Within DFT (PBEsol), WTi3Si2Ta2 (Pm) is found to have a density of states within about 0.2 eV of the Fermi level of 1.222 states/eV per atom. Cd2TeS (P-4m2) was studied in AM05, where its volume equals 29.2 Å³/atom. Within DFT (PBEsol), MnP-type NiSi (Pnma) (+2% uniaxial strain along [001], other dimensions held) is found to have a density of states within about 0.2 eV of the Fermi level of 0.309 states/eV per atom. Within r2SCAN meta-GGA, PbSn4Se5 (I4/mmm) is found to have a volume of 27.7 Å³/atom. Within PBE+D3(BJ), VPtSe4 (C2/m) (-1.2% biaxial strain in the (100) plane) is found to have a net magnetic moment of 0.20 μB/atom. defect chalcopyrite Ga2ZnSe4 (ε_biax = -2% in the (001) plane) was studied in r2SCAN meta-GGA, where its hole mass (harmonic mean over directions) equals 0.323 m_e, its energy relative to the unstrained cell equals 4.493 meV/atom and its mean in-plane stress, positive in tension equals -1.426 GPa. Within MACE-MPA-0 (machine-learned potential), Cu2MnTiS4 (I-42m) (remark: not the ground state) is found to have a bulk modulus of 69 GPa. intermetallic Ni9GaAl2 (P4/mmm) (+2% uniaxial strain parallel to [100]) was studied in DFT-LDA, where its volume equals 10.6 Å³/atom. the tantalum niobium phosphide TaNbP2 (Imm2) (ε_biax = -1% in the (010) plane) was studied in DFT-LDA, where its volume equals 15.1 Å³/atom. Within r2SCAN meta-GGA, intermetallic Ru7Co (Pmmm) (ε_biax = +2.4% in the (001) plane) is found to have a density of states within about 0.2 eV of the Fermi level of 1.132 states/eV per atom, a spin polarisation near the Fermi level of -6.77 % and a largest spin moment on one atom of 1.936 μB. Within DFT (PBE), L12 MnPt3 (Pm-3m) (at 6 GPa) is found to have a calculated band gap of 0.00 eV. cubic HfO2 (Fm-3m) was studied in PBE+rVV10L, where its volume equals 10.8 Å³/atom. In experiments on it, the volume is 11.15 Å³/atom (diffraction). Within DFT (PBE), the lead hafnium tin oxide Pb2HfSnO6 (P4/mmm) (2.5 GPa) is found to have a lattice constant a of 4.130 Å, a lattice constant c of 8.187 Å, a density of 9.603 g/cm³ and a mean distance to the nearest neighbour of 2.221 Å. the lead bismuth tantalum oxide Pb2BiTaO6 (Fm-3m) was studied in MACE-MPA-0 (machine-learned potential), where its formation energy equals -1.78 eV/atom. Within MS2, NbTiCN (P4/mmm) is found to have a density of states within about 0.2 eV of the Fermi level of 0.378 states/eV per atom and a mean Fermi velocity of 7.275 10⁵ m/s. Pb2TiMnO6 (P4/mmm) (-2% biaxial strain in the (001) plane) was studied in DFT (PBE), where its density of states within about 0.2 eV of the Fermi level equals 0.125 states/eV per atom, its spin polarisation near the Fermi level equals 92.65 %, its largest spin moment on one atom equals 2.680 μB, its energy relative to the unstrained cell equals 9.644 meV/atom and its mean in-plane stress, positive in tension equals -6.461 GPa. the gadolinium yttrium silicide GdYSi4 (I-4m2) was studied in r2SCAN+rVV10, where its net magnetic moment equals 1.16 μB/atom. Within DFT (PBE), Ga3NPAs (Cm) (+2% biaxial strain in the (001) plane, other dimensions held) is found to have a calculated band gap of 0.00 eV. Within r2SCAN meta-GGA, MgGeAs2 (P3m1) is found to have a density of states within about 0.2 eV of the Fermi level of 0.170 states/eV per atom and a mean Fermi velocity of 2.535 10⁵ m/s. the indium gallium nitride In2GaN3 (Cm) (uniaxial strain ∥ [001]: +2.4%, transverse dimensions constant) was studied in PET-MAD-S 1.6+D3(BJ) (machine-learned potential), where its energy relative to the unstrained cell equals 6.039 meV/atom and its uniaxial stress, positive in tension equals 5.702 GPa. A two-dimensional (2D) nanosheet of Zr4S5Se3 (+0.8% equibiaxial in-plane strain) was studied in RPBE, where its calculated band gap equals 0.70 eV. Hf2CN (R-3m) was studied in DFT (PBE) (remark: without LO-TO splitting), where its highest zone-center phonon frequency equals 645 cm-1. the magnesium copper oxide MgCu3O4 (P-43m) (8 GPa) was studied in vdW-DF-cx, where its net magnetic moment equals 0.00 μB/atom. Within r2SCAN meta-GGA, a two-dimensional (2D) nanosheet of thallium iodide TlI is found to have an electron affinity of 2.26 eV.